Crystal & Symmetry & System & Theory & Result & measured \\
\hline
ilmenite-type ZnGeO3 & R-3 & Ga substituting for Ge, 25% Ga & HSE06 & computed largest energy gap near the Fermi level 3.473 eV; computed HOMO-LUMO energy gap ΔE_HL 0.000 eV; net μ_spin per cell 1 μB; maximum local spin moment 0.165 μB & - \\
ordered Na0.5Li0.5I3O8 & P-4 & neutral oxygen vacancy (site 4 of 4), 24-atom supercell & PBEsol & computed largest energy gap near the Fermi level 1.173 eV; computed HOMO-LUMO energy gap ΔE_HL 1.173 eV & - \\
In5AlP4As2 & Cm & tin substituting for indium (site 5 of 5), 1-in-15 replacement & PBE & computed largest energy gap near the Fermi level 0.294 eV; computed HOMO-LUMO energy gap ΔE_HL 0.000 eV & - \\
MgGaAlSe4 & I-4 & neutral selenium antisite on the magnesium site, 35-atom supercell & HSE06@PBE & computed largest energy gap near the Fermi level 2.163 eV; computed HOMO-LUMO energy gap ΔE_HL 2.163 eV & - \\
ordered BiSbS0.5Te2.5 & Pm & arsenic substituting for sulfur, 1-in-4 replacement & PBE+D3 & computed largest energy gap near the Fermi level 0.407 eV; computed HOMO-LUMO energy gap ΔE_HL 0.000 eV & - \\
Hf2ZrSnO8 & Fmm2 & neutral interstitial tin, 24-atom supercell & LDA & computed largest energy gap near the Fermi level 0.644 eV; computed HOMO-LUMO energy gap ΔE_HL 0.644 eV & - \\
PaCl5 & C2/c & Hf substituting for Pa, 16.7% Hf & HSEsol & computed largest energy gap near the Fermi level 2.624 eV; computed HOMO-LUMO energy gap ΔE_HL 0.897 eV; net μ_spin per cell 1 μB; maximum local spin moment 0.500 μB & - \\
MoSSe & Pnma & neutral selenium antisite on the sulfur site, 24-atom supercell & HSE06@PBE & computed largest energy gap near the Fermi level 1.326 eV; computed HOMO-LUMO energy gap ΔE_HL 1.326 eV & MoSSe (P3m1): optical gap = 1.68 eV (film, 1 layer, photoluminescence) \\